When the (100) surface of EuRh2Ge2 in I4/mmm (6.2 Å film) is calculated with DFT (r2SCAN), the work function is 3.99 eV.
When a neutral Os vacancy in NbOsSb in F-43m (24-atom cell) is calculated with DFT (r2SCAN) (remark: doubtful: the moment doesn't fit the electron count, so bands are partly filled on this k-mesh), the net spin moment of the cell is 0.892 μB and the largest spin moment on one atom is 0.186 μB.
We ran HISS+SOC on an orthorhombic BiF3(100) slab in Cmcm, #63 (9.5 Å film) and found that its computed smallest direct gap is 5.922 eV.
We ran r²SCAN+D3(BJ) on a neutral W-on-Mo antisite in WTiMo2S8 in Imm2 (24-atom cell) and found that its mean outward shift of the defect site's first shell of neighbours is -0.003 Å and its largest shift of a host atom is 0.006 Å.
When the (100) surface of HgZn2S2Te in Imm2 (8.0 Å film) is calculated with HISS+SOC, the computed smallest direct gap is 2.719 eV.
We ran DFT (r2SCAN) on Y8GaSb3Te4 in R-3m and found that its density of states within about 0.4 eV of the Fermi level is 0.284 states/eV per atom.
When Ga substituting for Cd in Mg3CdS4 in P-43m (1 in 8) is calculated with SevenNet-0 (machine-learned potential), the substitution energy is -0.22 eV.
When a rhombohedral RbBrF6(11-20) slab in R-3m, #166 (3.9 Å film) is calculated with hybrid DFT (HSE06), the ionization potential is 8.87 eV.
When a neutral vacant manganese site in tetragonal Zr2MnZn in P4/mmm, #123 (32-atom cell) is calculated with DFT (PBEsol), the density of states within about 0.4 eV of the Fermi level is 0.884 states/eV per atom.
When a cubic TaCo2In(110) slab in Fm-3m, #225 (4.3 Å film) is calculated with PBEsol+DMFT, the largest lasting moment of a d shell in the paramagnet is 0.242 μB, the largest instantaneous moment of a d shell is 1.467 μB and the mass enhancement of the quasiparticles is 1.288.
When trigonal PtAgBi2 in P-3m1, #164 is calculated with DFT (r2SCAN), the volume is 24.6 Å³ per atom.
We ran PBEsol+SOC on monoclinic Fe2Co2Al7 in C2/m, #12 and found that its density of states within about 0.4 eV of the Fermi level is 0.607 states/eV per atom, its largest spin moment on one atom is 0.932 μB and its largest orbital moment on one atom, in size is 0.029 μB.
When tetragonal Ta4CdRh11 in P4/mmm, #123 (middle pair) is calculated with WC, the density of states within about 0.4 eV of the Fermi level is 0.606 states/eV per atom.
We ran hybrid DFT (HSE06) on a neutral rubidium antisite on the potassium site in tetragonal ordered Rb0.5K0.5CaSb in P4mm, #99 (24-atom cell, from the pure elements) (remark: doubtful: it includes the strain energy of another functional's geometry) and found that its defect formation energy is -0.03 eV.
We ran BEEF-vdW on the (110) surface of Ag5Zn2Ga4 in C2/m (9.0 Å film) and found that its density of states within about 0.2 eV of the Fermi level is 0.324 states/eV per atom.
When orthorhombic AuGaTe2 in Ibam, #72 is calculated with PET-OMAD-S+D3(BJ) (machine-learned potential) (remark: doubtful: it relaxed to a cell whose proportions differ from the given one's by over 8%), the volume is 25.0 Å³ per atom.
We ran DFT (r2SCAN) on BaCaCu8P4 in C2/m and found that its mean distance from Ba to its 20 nearest neighbours is 3.496 Å and its mean distance from Ca to its 20 nearest neighbours is 3.481 Å.
We ran hybrid DFT (HSE06) on a (001)-oriented slab of Na2TiO3 (about 8 Å thick, with K for the outermost Na) and found that its computed smallest direct gap is 4.386 eV.
When monoclinic Al4Ni in C2/m, #12 is calculated with DFT (r2SCAN), the density of states within about 0.4 eV of the Fermi level is 0.326 states/eV per atom.
We ran DFT (PBEsol) on a neutral Rh vacancy in IrRh in P4/mmm (32-atom cell, Ir-rich) and found that its defect formation energy is 2.21 eV.
When a sheet of ZrNbSe4 in P2/m (1 layer) is calculated with DFT-LDA, the computed band gap is 0.00 eV.
We ran DFT (PBEsol) on orthorhombic Fe3PtNi12 in Pmmm, #47 and found that its density of states within about 0.4 eV of the Fermi level is 1.015 states/eV per atom, its spin polarisation near the Fermi level is -51.65 % and its largest spin moment on one atom is 2.863 μB.
When a famatinite-type In0.25Ga0.75N(100) slab (11.6 Å film) is calculated with HISS, the computed smallest direct gap is 1.939 eV. Experiment gives In0.25Ga0.75N (alloy, wurtzite, P63mc) a band gap of 2.71 eV (film, spectroscopic ellipsometry).
When a β-Co2As2O7(110) slab in C2/m, #12 (5.0 Å film) is calculated with hybrid DFT (HSE06), the net moment is 0.55 μB per atom.
We ran DFT (PBEsol) on As substituting for S (site 2 of 3) in MgS in P63mc (1 in 24) (remark: doubtful: the moment doesn't fit the electron count, so bands are partly filled on this k-mesh) and found that its net spin moment of the cell is 0.780 μB and its largest spin moment on one atom is 0.250 μB.
When Ti substituting for V in a sheet of V2CdBr6 (1 in 10) is calculated with hybrid DFT (HSE06), the substitution energy is 0.20 eV.
When a trigonal HfTi2MoN4(11-20) slab in P-3m1, #164 (5.9 Å film) is calculated with optB88-vdW (remark: doubtful: it includes the strain energy of another functional's geometry), the surface energy is 2.32 J/m².
We ran OFR2 on tetragonal Hf4MoPd in P4/mmm, #123 and found that its density of states within about 0.4 eV of the Fermi level is 1.197 states/eV per atom.
We ran r²SCAN+rVV10 on a neutral vacant nickel site (next to 9 Ni and 2 P) in monoclinic LaNi8P2 in C2/m, #12 (33-atom cell) and found that its density of states within about 0.4 eV of the Fermi level is 0.746 states/eV per atom.
We ran PET-OMAD-S (machine-learned potential) on BaSr5N3H3 in P31m and found that its shear modulus (Hill average) is 23.07 GPa, its Young's modulus (Hill average) is 57.23 GPa, its highest zone-centre vibration of the computed cell is 733.6 cm⁻¹, its energy of mixing from Ba2NH and Sr2NH in the P-3m1 structure is 3.222 meV/atom, its Poisson's ratio (Hill average) is 0.241 and its longitudinal speed of sound in a polycrystal is 3.925 km/s.
We ran DFT (PBEsol) on Tl substituting for Al in LaGa6Al in P4/mmm (1 in 4) and found that its substitution energy is 1.03 eV.
We ran DFT (PBEsol) on a neutral chlorine antisite on the bromine site in tetragonal Cs2OsCl4Br2 in I4/mmm, #139 (36-atom cell) and found that its mean outward shift of the defect site's first shell of neighbours is 0.008 Å and its largest shift of a host atom is 0.038 Å.